Calculated properties

tungsten aluminum boride MAB phase; anisotropic Eliashberg theory in PBEsol; superconducting transition temperature from anisotropic Eliashberg theory 0.0 K
Cu2SiSeS2 [Imm2, #44]; HSE06; calculated smallest direct gap 1.33 eV
BeH [C2/m]; r2SCAN; formation energy 0.1 eV/atom
KAg2Sn2 [I4/mmm, #139]; PBEsol; formation energy -0.1 eV/atom
HfTi2 [P6/mmm, #191]; r2SCAN; density 7.91 g/cc; E_compound − E_competing phases -21 meV/atom; total density of states (TDOS) at E_F 0.57 per eV per atom
Zr2S3 [C2/m, #12]; r2SCAN; cell volume per atom 21 Å³ per atom
cubic ZrO2 [Fm-3m]; r2SCAN; electronic contribution to the dielectric constant from r2SCAN 5.31 [experimental value: electronic permittivity = 4.8 (cubic)]
LiSrSb [Pnma, #62]; HSE06; cell volume per atom 27 Å³ per atom [experimental value: volume = 27.29 Å³/atom (diffraction)]
ordered SnTe0.5Se0.5 [P21/m, #11], gap: G0W0, wavelength: 1064, thickness: 500; an independent-particle absorption spectrum (r2SCAN, shifted to G0W0's gap); calculated offset of the absorption edge above E_g 0.16 eV; spread of the absorption onset energy E_onset between polarisations 0.27 eV; α at λ = 1064 nm 10.65 per μm; maximum theoretical power conversion efficiency (PCE) of a solar absorber layer 500 nm thick 10.4 %; optical constant n at 1064 nm 5.93; optical birefringence at 1064 nm 0.692
Cs2Ba2SnSe [R-3m, #166]; r2SCAN; cell volume per atom 49 Å³ per atom
CsRh2As2 [I4/mmm]; r2SCAN; net magnetic moment μ 0.0 Bohr magnetons per atom
zinc hypophosphite [Pmma, #51]; HSE06, on the structure from r2SCAN; high-frequency dielectric constant (HSE06) 2.53